Calculated properties

We ran r2SCAN meta-GGA on the neutral hydrogen vacancy in Ba8Sb4OH2 (I4/mmm) (30-atom supercell, referenced to the pure elements) and found that its defect formation energy is 1.08 eV.
We ran r2SCAN meta-GGA on the (11-20) CuCs5Sb2 surface (R-3m) (film 6.3 angstroms in thickness) and found that its specific surface energy is 0.18 J m-2.
We ran r2SCAN meta-GGA on Se substituting for O (site 3 of 3) in La2ZnTiO6 (P21/c) (1 in 24) and found that its calculated largest Eg near the Fermi energy is 2.930 eV and its calculated occupied-unoccupied gap is 2.930 eV. As measured, undoped La2ZnTiO6 (P21/c) has a band gap of 3.9 eV (powder, diffuse reflectance).
We ran r2SCAN meta-GGA on a neutral indium antisite on the aluminum site in Al2In5As7 (I-4m2) (28-atom supercell, referenced to the pure elements) and found that its defect formation energy is 0.41 eV.
We ran BEEF-vdW on the (001) surface of BaIrP (Cmce) (15.4 Å film) and found that its WF is 4.09 eV.
When the neutral tellurium vacancy (site 1 of 5) in Pd3Zr2Te10 (P-1) (periodic cell with 30 atoms) is calculated with rev-vdW-DF2 (remark: doubtful: the average over energy may be far from the value at the Fermi level itself, and can even change the other way), the average DOS within approximately ±0.4 eV of the Fermi level is 0.486 states/eV per atom.
When InCuTeS (P1) is calculated with r2SCAN meta-GGA, the formation energy is -0.45 eV/atom.
We ran HSE06 hybrid DFT on Si substituting for N (next to 4 In) in In4GaN5 (I-4) (1 in 15) and found that its calculated largest Eg near the Fermi energy is 0.289 eV, its calculated occupied-unoccupied gap is 0.289 eV, its total magnetic moment per cell is 1 μ_B and its maximum local spin moment is 0.263 μ_B. Experimentally, Ga0.2In0.8N (alloy, P63mc) has a band gap of 0.98 eV (film, 10 K, photoluminescence).
When a sheet of Hf2ZrPbS4Te4 is calculated with r2SCAN meta-GGA, the average DOS within approximately ±0.4 eV of the Fermi level is 0.349 states/eV per atom and the E_mix (reference: HfZrS2Te2 and HfPbS2Te2 sheets of the same type) is -8.616 meV per atom.
When the neutral oxygen vacancy (site 2 of 2) in strontium aluminum niobate (Sr2AlNbO6) (I4/m) (periodic cell with 40 atoms) is calculated with DD-r2SCANH, the calculated largest Eg near the Fermi energy is 3.452 eV and the calculated occupied-unoccupied gap is 1.971 eV.
We ran TASK on PdMg2O4 (Imma) and found that its calculated largest Eg near the Fermi energy is 1.161 eV and its calculated occupied-unoccupied gap is 1.161 eV.
We ran HSE06 hybrid DFT on Sn substituting for In (site 4 of 4) in ScIn4N5 (Cm) (1 in 12) and found that its energy of substitution is 0.53 eV.
We ran PBEsol+DMFT on Nb substituting for Mg in rock-salt MgSe (Fm-3m) (1 in 16) and found that its maximum long-time d-shell magnetic moment in the paramagnetic phase is 2.806 μ_B and its largest instantaneous d-shell magnetic moment is 2.981 μ_B.
When Al2Co3Mn (P4/mmm) is calculated with DFT (PBEsol) (remark: without LO-TO splitting), the highest-frequency Γ mode without LO–TO splitting is 387 cm^-1.
We ran HISS on the (010) CsHO surface (Pnma) (film 8.6 angstroms in thickness) and found that its electron affinity is 0.68 eV.
When the (101) Mo4VGeSi2 surface (I4/mcm) (film 8.6 angstroms in thickness) is calculated with HSE06 hybrid DFT (remark: doubtful: it includes the strain energy of another functional's geometry), the specific surface energy is 2.32 J m-2.
We ran PET-OMat-S+D3(BJ) (machine-learned potential) on a nanosheet of Bi5SbSe2Te7 (Cm) (2 ML) and found that its cleaving energy is 0.40 J m-2.
When the (100) Cd4BeTe5 surface (Imm2) (film 4.4 angstroms in thickness) is calculated with DFT (PBEsol), the calculated lowest direct bandgap is 2.182 eV.
When substitutional tellurium on the chlorine site (next to 1 Na and 1 Sc) in In2ScNaCl6 (R3) (1-in-18 replacement) is calculated with DFT (PBEsol), the energy of substitution is 2.49 eV.
When the neutral titanium vacancy (15-fold site) in Ti3GeN (Cmcm) (30-atom supercell, referenced to the pure elements) is calculated with r2SCAN+rVV10, the defect formation energy is 3.42 eV.
We ran SevenNet-0+D3(BJ) (machine-learned potential) on Zn2K2Rb2SiGe (Amm2) and found that its volume is 31.1 Å³ per atom.
When a neutral Cd vacancy (next to 2 S and 2 Se) in Cd3Zn3S4Se2 (P1) (36-atom cell, from the pure elements) is calculated with DFT (PBEsol) (remark: doubtful), the defect formation energy is 3.47 eV.
When a neutral interstitial copper atom in FeSc2S4 (I4_1/amd) (28-atom supercell, referenced to the pure elements) is calculated with r2SCAN meta-GGA (remark: doubtful: it includes the strain energy of another functional's geometry), the defect formation energy is 0.38 eV.
We ran rev-vdW-DF2 on PtRuW2 (I4/mmm) and found that its average DOS within approximately ±0.2 eV of the Fermi level is 0.469 states/eV per atom and its average electron speed at the Fermi level is 6.759 10⁵ m/s.